When Ni11Ge2Se4 [P4mm] (+1.2% biaxial strain in the (001) plane) is calculated with rev-vdW-DF2, the cell parameter a is 3.645 Å, the lattice constant c is 17.94 Å, the ρ is 7.712 g/cm³, the average distance from each atom to its closest neighbor is 2.389 Å, the minimum first-shell distance around Ni is 2.288 Å and the distance from nickel to the furthest atom in its first coordination sphere is 2.619 Å. When sarcopside-type Ni3P2O8 is calculated with PBE+U, the cell parameter a is 5.899 Å, the unit-cell parameter b is 4.750 Å, the lattice constant c is 10.22 Å and the lattice angle β of the conventional cell is 90.80 deg. As measured, Ni3P2O8 (P21/c) has a = 5.83, b = 4.7, c = 10.107 Å (diffraction, on the paper's own axes). When trinickel boride [Pnma] is calculated with r2SCAN meta-GGA, the cell parameter a is 5.150 Å, the unit-cell parameter b is 6.557 Å, the lattice constant c is 4.341 Å, the ρ is 8.469 g/cm³ and the average distance from each atom to its closest neighbor is 2.009 Å. As measured, Ni3B (Pnma) has a = 5.227, b = 6.613, c = 4.39 Å (powder XRD, on the paper's own axes) and a density of 8.19 g/cm³ (X-ray). We ran DFT (PBEsol) on Li8GeO6 [P63cm] and found that its cell parameter a is 5.483 Å, its lattice constant c is 10.71 Å, its ρ is 2.669 g/cm³ and its average distance from each atom to its closest neighbor is 1.883 Å. When Li8GeO6 (P63cm) is measured, a = 5.501, c = 10.722 Å (diffraction). When manganese disulphide [Pa-3] is calculated with rev-vdW-DF2, the cell parameter a is 5.496 Å, the ρ is 4.763 g/cm³, the average distance from each atom to its closest neighbor is 2.281 Å and the shortest Mn–X distance (X any atom) is 2.288 Å. Measurements on MnS2 (hauerite, Pa-3) find a density of 3.46 g/cm³ (specific gravity). When ordered GaTe0.25Se0.25S0.5 [P3m1] (-2.4% biaxial strain in the (0001) plane) is calculated with PBE+D3(BJ), the cell parameter a is 3.686 Å, the lattice constant c is 15.97 Å, the ρ is 4.855 g/cm³, the average distance from each atom to its closest neighbor is 2.431 Å, the minimum first-shell distance around S is 2.376 Å and the distance from sulfur to the furthest atom in its first coordination sphere is 2.378 Å. When Lu2YSc3O9 [P3m1] (+3% biaxial strain in the (0001) plane) is calculated with r2SCAN meta-GGA, the cell parameter a is 3.608 Å, the lattice constant c is 16.45 Å, the ρ is 6.428 g/cm³, the average distance from each atom to its closest neighbor is 2.197 Å, the minimum first-shell distance around Y is 2.191 Å and the distance from yttrium to the furthest atom in its first coordination sphere is 2.191 Å. We ran r2SCAN meta-GGA on HfNbTi2O8 [Pmmm] (+1% biaxial strain in the (001) plane) and found that its cell parameter a is 3.081 Å, its unit-cell parameter b is 6.718 Å, its lattice constant c is 6.649 Å, its ρ is 5.975 g/cm³, its average distance from each atom to its closest neighbor is 2.001 Å and its minimum first-shell distance around O is 1.965 Å. When W2MoNbSe8 [P3m1] (at 4 GPa) is calculated with PBE+D3(BJ), the cell parameter a is 3.267 Å, the lattice constant c is 24.46 Å, the ρ is 8.724 g/cm³, the average distance from each atom to its closest neighbor is 2.529 Å and the average Nb-site bond length (6 nearest neighbors) is 2.553 Å. When ordered Sc0.6In0.4N [Immm] (at 10 GPa) is calculated with DFT-LDA, the cell parameter a is 3.146 Å, the unit-cell parameter b is 4.452 Å, the lattice constant c is 15.62 Å, the ρ is 6.599 g/cm³, the average distance from each atom to its closest neighbor is 2.188 Å and the minimum first-shell distance around N is 2.145 Å. When rocksalt magnesium monosulfide is calculated with DFT (PBE), the cell parameter a is 5.223 Å, the ρ is 2.628 g/cm³ and the average distance from each atom to its closest neighbor is 2.611 Å. Experiment gives it a = 5.19 Å (cF8) and a density of 2.68 g/cm³ (pycnometry). We ran DFT (PBEsol) on BiSb3Se2Te4 [Imm2] and found that its cell parameter a is 4.233 Å, its unit-cell parameter b is 6.266 Å, its lattice constant c is 22.04 Å, its ρ is 7.058 g/cm³ and its average distance from each atom to its closest neighbor is 3.002 Å.